Simulation summary

Cd2ZnS3 (P3m1, No. 156)
functional: Stillinger-Weber (force field)
elastic constant C44: 34.89 GPa
Poisson's ratio (Hill average): 0.269
longitudinal speed of sound in a polycrystal: 5.227 km/s
transverse speed of sound in a polycrystal: 2.937 km/s
elastic Debye temperature: 342.2 K

CuNbO3 (R-3c, No. 167)
functional: DFT-PBE
elastic constant C44: 63.02 GPa
highest zone-centre vibration of the computed cell: 756.9 cm⁻¹
Poisson's ratio (Hill average): 0.384
longitudinal speed of sound in a polycrystal: 6.790 km/s
transverse speed of sound in a polycrystal: 2.948 km/s
elastic Debye temperature: 442.0 K

Mn3PtAu2Sb3 (P3m1, No. 156)
functional: PET-OMat-S (machine-learned potential)
elastic constant C44: 15.31 GPa

fcc Al
functional: DFT-PBE
elastic constant C44: 36.05 GPa
Poisson's ratio (Hill average): 0.319
longitudinal speed of sound in a polycrystal: 6.687 km/s
transverse speed of sound in a polycrystal: 3.450 km/s
elastic Debye temperature: 452.0 K
observed: C44 = 28 GPa (fcc), Poisson's ratio = 0.33 (cast), longitudinal speed of sound = 6.32 km/s (at 5 MHz), transverse speed of sound = 3.04 km/s (polycrystal, 295 K), Debye temperature = 428 K (compiled low-temperature limit)

HgCd2SeTe2 (I-4m2, No. 119)
functional: WC
elastic constant C44: 19.02 GPa
Poisson's ratio (Hill average): 0.381
longitudinal speed of sound in a polycrystal: 3.200 km/s
transverse speed of sound in a polycrystal: 1.402 km/s
elastic Debye temperature: 149.0 K

LiLu2ZnIn2 (P-6m2, No. 187)
functional: PET-OMat-S (machine-learned potential)
elastic constant C44: 27.77 GPa
Poisson's ratio (Hill average): 0.272
longitudinal speed of sound in a polycrystal: 3.382 km/s
transverse speed of sound in a polycrystal: 1.892 km/s
elastic Debye temperature: 223.3 K

face-centered cubic Ru
functional: DFT-PBEsol
elastic constant C44: 266.5 GPa
Poisson's ratio (Hill average): 0.248
longitudinal speed of sound in a polycrystal: 6.961 km/s
transverse speed of sound in a polycrystal: 4.028 km/s
elastic Debye temperature: 560.6 K
observed: Ru (P63/mmc): longitudinal speed of sound = 6530 m/s, Debye temperature = 600 K (0 K); Ru (hcp, P63/mmc): Poisson's ratio = 0.25 (298 K, annealed), transverse speed of sound = 3740 m/s

La2PbHfO6 (R-3, No. 148)
functional: SevenNet-0 (machine-learned potential)
elastic constant C44: 31.01 GPa
Poisson's ratio (Hill average): 0.304
longitudinal speed of sound in a polycrystal: 4.177 km/s
transverse speed of sound in a polycrystal: 2.218 km/s
elastic Debye temperature: 289.8 K